Simulation summary

Within DFT-HSE06, ordered Ta₀.₅Nb₁.₅CoSi₂ [C2] is found to have a calculated band gap of 0.0 eV.

IrCu₄Ag [P3m1] (+3% uniaxial strain along [11-20], other dimensions held) was studied in DFT-HSE06, where its calculated band gap equals 0.0 eV.

Within DFT-HSE06, GdBi₂O₄Cl [P4/mmm] is found to have a calculated band gap of 2.4 eV. As measured, it has a band gap of 2.34 eV (powder, diffuse reflectance).

ordered IrGa₀.₂Al₀.₈ [P4/mmm] (+1.5% shear strain between [110] and [001]) was studied in vdW-DF3-opt2, where its calculated band gap equals 0.0 eV.

Pd₂BiTe₃ [P3̄m1] was studied in rev-vdW-DF2, where its calculated band gap equals 0.0 eV.

C₁₀H₆Tl₂F₄N₄ [C2/m] (at 1 GPa) was studied in HSE06+D3(BJ), where its calculated band gap equals 3.0 eV.

Within HISS, Ni₅InCu₄Bi₂ [Cm] is found to have a calculated band gap of 0.0 eV.

Within GW (G0W0@r²SCAN), SnHg3S4 [P-43m] (+1% biaxial strain in the (001) plane) is found to have a calculated band gap of 0.9 eV.

C₄H₃N₃ [Pc] was studied in SCAN, where its calculated band gap equals 4.6 eV.

C₁₄H₂₄Si₂ [C2/m] (at 2 GPa) was studied in r²SCAN+D3(BJ), where its calculated band gap equals 4.6 eV.

Within DFT-PBEsol, ordered YTa₀.₅Nb₁.₅Ge₂ [C222] is found to have a calculated band gap of 0.0 eV.

Within DFT-HSE06, NbNi₄ [R3̄m] (remark: doubtful: the cell isn't fully relaxed) is found to have a calculated band gap of 0.0 eV.

ZnAl₂HfN₄ [Pm] was studied in HSE06@PBE, where its calculated band gap equals 3.8 eV.

Within DFT-HSE06, V₄Cd₅O₁₂ [C2/c] (on the lattice of V4Mn5O12) is found to have a calculated band gap of 1.4 eV.

Within DFT-HSE06, Zr2WTi2C5 [R-3m] is found to have a calculated band gap of 0.0 eV.

Within DFT-HSE06, BeLi₂SiTe₄ [I4̄2m] is found to have a calculated band gap of 1.5 eV.

Within PBE0, Ba₃ZnAs₂O [P4/mmm] (at 1 GPa) is found to have a calculated band gap of 1.8 eV.

Within rev-vdW-DF2, Hf4AuGeC2 [P-6m2] (+3% biaxial strain in the (0001) plane) is found to have a calculated band gap of 0.0 eV.

Within DFT-PBEsol, ZrCo₆Ge₆ [P6/mmm] is found to have a calculated band gap of 0.0 eV.

corundum-type In₂O₃ (+6.75% shear strain between [1-100] and [11-20]) was studied in DFT-HSE06, where its calculated band gap equals 2.7 eV. Experimentally, unstrained In2O3 (corundum (α), R-3c) has an optical gap of 3.7 eV.

Within DFT-PBEsol, SrPdF₆ [R3̄] is found to have a calculated band gap of 2.2 eV.

Within LAK, Hf2Ni4ZnGa [P-3m1] (+1.6% uniaxial strain along [1-100]) is found to have a calculated band gap of 0.0 eV.

Within DFT-HSE06, NbW₅Mo [Fmm2] is found to have a calculated band gap of 0.0 eV.

Si [Pm-3m] (+2.25% biaxial strain in the (001) plane, other dimensions held) was studied in DFT-r2SCAN, where its calculated band gap equals 0.0 eV. In experiments on unstrained Si (adamantine, Fd-3m), the band gap is 1.12 eV (300 K).